Calculated properties

LaLuO3 in P3m1, +2.4% biaxial strain in the (0001) plane by TPSS -> cell volume per atom 14.8 Å^3/atom
Zr$_2$Nb$_3$C$_2$N$_3$ in R3m by PBEsol -> ΔE$_f$ -1.27 eV per atom
Bi$_3$SbTe$_6$ in Pm by HSEsol -> calculated VBM–CBM gap 0.42 eV
V$_3$S$_4$ in P6$_3$/m, uniaxial strain ∥ [11-20]: +1.6% by rSCAN -> density of electronic states g(E) within roughly 0.4 eV on either side of the Fermi level 0.511 states/eV per atom
cubic perovskite PbHfO$_3$, starting symmetry: Pmmm by PBE -> cell volume per atom 14.4 Å^3/atom [measured: PbHfO3 (Pbam): volume = 14.12 Å³/atom (diffraction)]
WRu$_2$Co in P4/mmm by MACE-MPA-0 (machine-learned potential) (remark: without LO-TO splitting) -> maximum zone-center phonon frequency (no LO-TO splitting) 193 1/cm
SnZr$_2$N$_4$ in Imma by PBE -> directionally averaged hole effective mass (harmonic mean) 0.562 m_0
CoZnCr$_4$O$_8$ in F-43m by rigid-ion Morse (force field) (remark: without LO-TO splitting) -> maximum zone-center phonon frequency (no LO-TO splitting) 836 1/cm
Mg3As2 in Pn-3m by PBE -> cell volume per atom 24.0 Å^3/atom [measured: volume = 22.70 Å³/atom (diffraction)]
Cs$_3$Bi$_2$ in C2/c by PBEsol -> shortest Bi–neighbor distance in the first coordination shell 2.940 Å, largest Bi–ligand distance in the first coordination shell 2.940 Å
BiSb3Zr4O14 in R-3m by MACE-MPA-0+D3(BJ) (machine-learned potential) -> cell volume per atom 13.8 Å^3/atom
Bi in P6$_3$/mmc by PBE -> mass density 10.95 g/cc, mean distance to the closest neighbouring atom 3.485 Å, cell parameter a 3.485 Å, length of lattice vector c 6.027 Å, minimum distance from Bi to any other atom 3.485 Å [measured: Bi (native bismuth, R-3m): density = 9.8 g/cm³]
LiAgS in F-43m by MACE-MPA-0 (machine-learned potential) -> bulk elastic modulus 48 GPa
Ti2N2O in Cmc21 by MACE-MPA-0 (machine-learned potential) (remark: without LO-TO splitting) -> maximum zone-center phonon frequency (no LO-TO splitting) 743 1/cm
LiTaO$_3$ in Pnma by PBEsol -> cell volume per atom 10.1 Å^3/atom [measured: LiTaO3 (R3c): volume = 10.56 Å³/atom (diffraction)]
ordered W$_{0.5}$Mo$_{0.5}$S$_2$ in Pmn2$_1$ by LDA -> density of electronic states g(E) within roughly 0.4 eV on either side of the Fermi level 0.306 states/eV per atom